DFT results

LiCu₃Sn₂ [No. 164] | GGA-PBE | lattice constant a: 4.194 Å | length of lattice vector c: 14.68 Å | crystal density: 6.458 g/cm^3 | mean distance to the closest neighbouring atom: 2.552 Å
NbPt₂Se₆ [No. 12] | DFT-LDA (remark: doubtful: it includes the strain energy of another functional's geometry) | ΔH_f: -0.43 eV per atom
In2Sc3N5 [R-3m] | GGA-PBEsol | atomic volume: 11.7 A^3/atom
PbGeSi₁₄ [No. 111], +0.8% [001] uniaxial strain | HSE | computed energy band gap: 0.57 eV
BiOBr [No. 62] | r²SCAN | hole effective mass (harmonic mean over directions): 1.119 m0
Ta₃CN₂ [No. 38], -0.5% biaxial strain parallel to (001) | GGA-PBE | density of states within about 0.2 eV of the Fermi energy: 0.219 states/eV per atom | strain-induced change in total energy: 1.136 meV per atom | average in-plane normal stress (+ tensile, − compressive): -3.025 GPa
ordered Hf₀.₅Zr₀.₅Se₂ [No. 12], -3% [100] uniaxial strain | PBE+D3(BJ) | maximum first-shell Se–neighbour separation r_max: 2.683 Å | average lateral strain: 0.676 %
2H-WS2 [P63/mmc], -2.25% uniaxial strain along [11-20] | DFT-LDA (remark: without LO-TO splitting) | ω_max(Γ): 445 cm⁻¹; vs expt.: unstrained WS2 (P63/mmc): highest zone-centre phonon = 438.3 cm⁻¹ (powder, 300 K, infrared reflectance)
Si₂GeO₆ [No. 5], +3.6% biaxial strain parallel to (001) | GGA-PBE | electron effective mass: 0.54 m0
ScBiFe2O6 [R3] | r²SCAN | net magnetic moment μ: 0.00 μB/atom
Mn₃AgN [No. 115], +2% biaxial (001) strain at constant perpendicular cell length | GGA-PBEsol | net magnetic moment μ: 0.00 μB/atom
Sr₂AgTlO₄ [No. 123] | GGA-PBE | density of states within about 0.2 eV of the Fermi energy: 0.043 states/eV per atom
W3MoS4Se4 [P3m1], -1% biaxial strain in the (0001) plane | PET-OMat-S+D3(BJ) (machine-learned potential) | strain-induced change in total energy: 2.913 meV per atom | average in-plane normal stress (+ tensile, − compressive): -2.528 GPa
WNbS2Se2 [P3m1] | GFN1-xTB (tight binding) | density of states within about 0.2 eV of the Fermi energy: 0.770 states/eV per atom
Al2HgSn [Cm] | GGA-PBE | electronic density of states at the Fermi level N(E_F): 0.435 states/eV per atom
AlGa₄PAs₄ [No. 8] | GFN1-xTB (tight binding) | lowest optical-branch frequency at the BZ center (negative for an imaginary mode): 56.31 cm⁻¹
HfSi2O6 [C222], -2% uniaxial strain along [010] | GGA-PBE (remark: doubtful) | hole effective mass (harmonic mean over directions): 2.361 m0
HfNbSe₄, isolated sheet, uniaxially strained in-plane by +1%, normal to a shortest lattice vector | PET-MAD-S 1.6 (machine-learned potential) | strain-induced change in total energy: 0.710 meV per atom | in-plane uniaxial stress (+ tensile, − compressive): 0.599 N/m
HgIn₂S₄ [No. 82], at 2 GPa | GGA-PBEsol | atomic volume: 23.8 A^3/atom; vs expt.: HgIn2S4 (Fd-3m) at ambient pressure: volume = 22.57 Å³/atom (diffraction)
MnBr₂ [No. 12], +0.8% biaxial strain parallel to (001) | DFT-LDA (remark: doubtful) | electron effective mass: 2.01 m0
ordered WS₀.₇₅Se₁.₂₅ [No. 8], -1.5% biaxial strain parallel to (100) | PBE+D3(BJ) (remark: doubtful) | electron effective mass: 0.43 m0
Co2Pd3Ni3Ge8 [Pm], +1.6% biaxial strain in the (100) plane | GGA-PBE | maximum first-shell Co–neighbour separation r_max: 3.026 Å | out-of-plane strain normal to (100): -1.775 %
MgCd₂Zn₅Te₈ [No. 156] | HSE06@PBE | computed energy band gap: 1.63 eV
B2 MgSc [No. 221] | GGA-PBE | incompressibility: 50 GPa
cubic Laves phase ZrMo₂, +0.8% biaxial strain parallel to (001) | r²SCAN+rVV10 | computed energy band gap: 0.00 eV; vs expt.: unstrained ZrMo2 (Laves, Fd-3m): band gap = 0 eV (a metal, no gap)
Fe₃Co₃Zn₂C₂ [No. 99], +1% biaxial strain parallel to (001) | SevenNet-l3i5 (machine-learned potential) | atomic volume: 10.8 A^3/atom
Ru₂IrNi [No. 156] | PET-OMat-S (machine-learned potential) | atomic volume: 13.4 A^3/atom
SbB₃N₄ [No. 44] | rVV10 | ΔH_f: -0.08 eV per atom
Zn₂TiGeO₆ [No. 146] | GGA-PBEsol | computed energy band gap: 2.62 eV
FeCoPtRh [No. 47] | GGA-PBEsol | ΔH_f: -0.07 eV per atom
NaLiTa₂O₆ [No. 123] | GGA-PBEsol | atomic volume: 12.2 A^3/atom
beta-Si₃N₄, +3.6% biaxial strain parallel to (0001) | HSE06@PBE | computed energy band gap: 5.34 eV; vs expt.: unstrained Si3N4 (amorphous): band gap = 5.0 eV (stoichiometric)